DFT results

formula  symmetry  case  functional  remark  result  measured
Ba12Hf6Zr5TiO36  Pmmm  -  PBEsol  -  magnetic moment 0.00 μB/atom  -
hafnium molybdenum carbide (HfMoC2)  P4/mmm  -  r2SCAN  -  density 10.96 g/cm³; energy above competing phases 193 meV/atom; cohesive energy 7.24 eV/atom; states at Fermi level 0.39 per eV per atom  -
niobium nitride (Nb3N4)  Pm-3m  -  r2SCAN  -  formation energy -1.08 eV/atom  -
RbNaIn2Te4  P4/mcc  -  r2SCAN+rVV10  -  bulk modulus 22 GPa  -
barium aluminum vanadium oxide (Ba4AlVO8)  Pc  -  r2SCAN  -  computed band gap 2.89 eV  -
AgGaTeS  Pna2_1  temperature: 900, bands: hse06, carriers: electrons, doping: 19  r2SCAN's bands fitted to HSE06's (with spin-orbit coupling)  -  band gap of the bands used, in HSE06 with spin-orbit coupling 1.62 eV  -
Si7P8  C2/m  temperature: 300  Boltzmann equation in the hybrid HSE06  -  mean lattice thermal conductivity at 300 K by the Boltzmann equation in HSE06 30.45 W/(m K); lattice thermal conductivity in HSE06 at 300 K in the worst direction 2.25 W/(m K); ratio of the lattice thermal conductivity in HSE06 at 300 K in the best direction to that in the worst 27.8; mean width of the phonons, as a share of their frequency, in HSE06 at 300 K 0.4 %; share of the lattice thermal conductivity that is tunnelling between modes at 300 K by the Boltzmann equation in HSE06 1.00 %  -
AgAlTeSe  I212121  -  r2SCAN+rVV10  -  volume 27.2 Å³/atom  -
yttrium tungsten oxide (Y2W2O9)  P2_1/c  temperature: 300  Boltzmann equation in PET-MAD, on a structure that the potential relaxed and DFT didn't  -  share of the lattice thermal conductivity that is tunnelling between modes at 300 K by the Boltzmann equation in a learned potential 19.00 %; share of the heat-carrying phonons' scattering that is by four-phonon collisions at 300 K by the Boltzmann equation in a learned potential 2.0 %; free path beyond which half of the heat is carried at 300 K by the Boltzmann equation in a learned potential 24.8 nm; lattice thermal conductivity along a at 300 K by the Boltzmann equation in a learned potential 4.42 W/(m K); lattice thermal conductivity along b at 300 K by the Boltzmann equation in a learned potential 2.08 W/(m K); lattice thermal conductivity along c at 300 K by the Boltzmann equation in a learned potential 3.20 W/(m K)  -
zinc nickel manganese fluoride (ZnNiMnF6)  P4_2nm  temperature: 300  r2SCAN+U  without scattering by spins  lattice thermal conductivity in its best direction at 300 K by the Boltzmann equation in r2SCAN+U 7.83 W/(m K); mean lattice thermal conductivity with one isotope of each element at 300 K by the Boltzmann equation in r2SCAN+U 6.79 W/(m K); lattice thermal conductivity along a at 300 K by the Boltzmann equation in r2SCAN+U 6.17 W/(m K); lattice thermal conductivity along b at 300 K by the Boltzmann equation in r2SCAN+U 6.17 W/(m K); lattice thermal conductivity along c at 300 K by the Boltzmann equation in r2SCAN+U 7.83 W/(m K)  -
tantalum niobium carbide (TaNb3C4)  Pm-3m  -  PBEsol  -  logarithmic mean energy of the phonons that couple 27.6 meV; London penetration depth without defects 35 nm; coherence length without defects 61 nm; spread of the superconducting gap over the Fermi surface 27 %; product of λ and the phonons' mean square energy 1280 meV²  -
vanadium digermanide (VGe2)  P6_222  -  r2SCAN  -  formation energy -0.13 eV/atom  -
Ag6Ge6Sb5AsSe18  P1  -  r2SCAN  -  formation energy -0.21 eV/atom  -
Ag3CdIn4  P1  -  r2SCAN+rVV10  -  formation energy 0.00 eV/atom  -
Bi12Ir15Sb5S16  R3  -  r2SCAN+rVV10  -  computed band gap 0.62 eV  -
NaFe2Rh3O8  P4332  -  r2SCAN+U  -  computed least direct gap 1.03 eV; computed band gap with spin-orbit coupling 1.02 eV  -
GdAu3O6  P-3m1  (0001) surface  r2SCAN  -  ionization potential 5.42 eV  -
Mg2ScAsSe2  P3m1  -  r2SCAN with independent particles and G0W0's gap, at 589 nm  -  birefringence at 589 nm, if that lies below the direct gap 0.270; refractive index at 589 nm, if that lies below the direct gap 3.08  -
Mg4B6O13  I-43m  -  r2SCAN  -  bulk modulus 183 GPa  -
strontium rhodium iridium boride (Sr2Rh3Ir2B4)  F222  -  r2SCAN  -  density 9.63 g/cm³; energy above competing phases -6 meV/atom; cohesive energy 6.02 eV/atom; states at Fermi level 0.34 per eV per atom  -
zinc zirconium telluride (ZnZrTe)  P4/nmm  -  r2SCAN+rVV10  -  bulk modulus 79 GPa  -
MgSiBP3  Cc  (010) surface  r2SCAN  -  ionization potential 5.28 eV  -
lanthanum antimonide (La4Sb3)  I4/mmm  -  a learned potential, on a structure that the potential relaxed and DFT didn't  -  volume by a learned potential, on a structure that it relaxed and DFT didn't 33.29 Å³ per atom; formation energy by a learned potential, on a structure that it relaxed and DFT didn't -1.252 eV per atom; energy above rivals by a learned potential, on a structure that it relaxed and DFT didn't 35 meV per atom  La4Sb3 (I-43d): volume = 31.89 Å³/atom (diffraction), formation enthalpy = -832.1 kJ/mol, or -1.232 eV/atom (300 K, direct-reaction isoperibol calorimetry)
RuSiSe  P2_1/c  -  HSE06  -  computed band gap 1.04 eV  -
Sr2GaIrAsO3  P4/nmm  -  r2SCAN  -  formation energy -2.07 eV/atom  -
NaCl-type manganese mononitride  -  -  r2SCAN  -  shear modulus 131 GPa; Young's modulus 323 GPa  -
ruthenium vanadium silicide (Ru2VSi)  P4/mmm  -  r2SCAN  -  volume 12.9 Å³/atom  -
Nb-Mo compound Nb2Mo  I4/mmm  spin-orbit: if heavy  r2SCAN  -  logarithmic mean energy of the phonons that couple in r2SCAN, with any correction for spin-orbit coupling 17.1 meV; London penetration depth without defects in r2SCAN, with any correction for spin-orbit coupling 33 nm; coherence length without defects in r2SCAN, with any correction for spin-orbit coupling 242 nm; spread of the superconducting gap over the Fermi surface in r2SCAN, with any correction for spin-orbit coupling 67 %; product of λ and the phonons' mean square energy in r2SCAN, with any correction for spin-orbit coupling 240 meV²  -
titanium tungsten silicide (Ti2WSi6)  C222  -  r2SCAN  -  formation energy -0.47 eV/atom  -
Pt4Ge3SiTe4  R3  -  r2SCAN+rVV10  -  volume 20.3 Å³/atom  -
Ba6Ga2N6HBr  P1  -  a learned potential, on a structure that the potential relaxed and DFT didn't  -  volume by a learned potential, on a structure that it relaxed and DFT didn't 23.68 Å³ per atom; formation energy by a learned potential, on a structure that it relaxed and DFT didn't -0.828 eV per atom; energy above rivals by a learned potential, on a structure that it relaxed and DFT didn't 52 meV per atom  -
GaAlGeSiAs2  P3m1  -  r2SCAN+rVV10  -  shear modulus 51 GPa; Young's modulus 125 GPa  -